Simulation summary

Task: estimate the PBE result for Ni2Ge (space group P63/mmc).
Answer: mean density of states in a window of roughly ±0.2 eV centred on E_F 0.604 states/eV per atom

Q: What does PBE give for intermetallic Pd7Ga3 (space group C2/m)?
A: The mean density of states in a window of roughly ±0.2 eV centred on E_F is 0.301 states/eV per atom.

Q: What does r²SCAN give for dyscrasite (Ag3Sb) (space group Pmm2)?
A: The mean density of states in a window of roughly ±0.2 eV centred on E_F is 0.285 states/eV per atom and the mean Fermi speed is 9.478 10⁵ m/s.

Q: What does PBE give for PdPtGeSi (space group Pm) (+2% biaxial strain in the (001) plane)?
A: The mean density of states in a window of roughly ±0.2 eV centred on E_F is 0.239 states/eV per atom.

Q: What does PBE give for intermetallic FePt (space group R-3m)?
A: The mean density of states in a window of roughly ±0.2 eV centred on E_F is 0.815 states/eV per atom, the mean Fermi speed is 4.250 10⁵ m/s, the spin polarization near E_F is -54.95 % and the largest atomic spin magnetic moment is 2.892 μ_B.
Experiment gives FePt (P4/mmm) an ordered moment of 2.8 μB (for Fe).

Task: estimate the PBE result for rock-salt InAs (space group Fm-3m).
Answer: mean density of states in a window of roughly ±0.2 eV centred on E_F 0.606 states/eV per atom, mean Fermi speed 8.012 10⁵ m/s, polycrystalline shear modulus in the Voigt-Reuss-Hill approximation 25.20 GPa, polycrystalline Young's modulus (Hill) 66.56 GPa, single-crystal elastic constant C11 128.6 GPa and single-crystal elastic constant C12 28.46 GPa
As measured, InAs (F-43m) has a shear modulus of 29.5 GPa (isotropic average of measured elastic constants) and a Young's modulus of 74 GPa.

Task: estimate the PBEsol result for strontium zirconium niobium oxide (Sr2ZrNbO6) (space group P4/mmm) (P4mm symmetry prior to optimization).
Answer: mean density of states in a window of roughly ±0.2 eV centred on E_F 0.212 states/eV per atom and relative total energy (P4/mmm phase taken as zero) 0.00 meV per atom

Q: What does r²SCAN give for KLaHfNbO6 (space group F-43m)?
A: The mean density of states in a window of roughly ±0.2 eV centred on E_F is 0.259 states/eV per atom.

Q: What does r²SCAN give for Zr5C3Si2 (space group R-3m) (under 12 GPa pressure) (remark: doubtful: the average over energy may be far from the value at the Fermi level itself, and can even change the other way)?
A: The mean density of states in a window of roughly ±0.2 eV centred on E_F is 0.294 states/eV per atom.

Q: What does LDA give for tantalum titanium tungsten carbide (TaTiWC3) (space group Imm2)?
A: The mean density of states in a window of roughly ±0.2 eV centred on E_F is 0.355 states/eV per atom.

Q: What does PBEsol give for TlAl2CAs (space group P4mm) (ε_biax = +1% in the (001) plane) (remark: doubtful)?
A: The mean density of states in a window of roughly ±0.2 eV centred on E_F is 0.088 states/eV per atom.

Task: estimate the PBEsol+SOC result for indium aluminum antimonide (InAlSb2) (space group Cm).
Answer: mean density of states in a window of roughly ±0.2 eV centred on E_F 0.436 states/eV per atom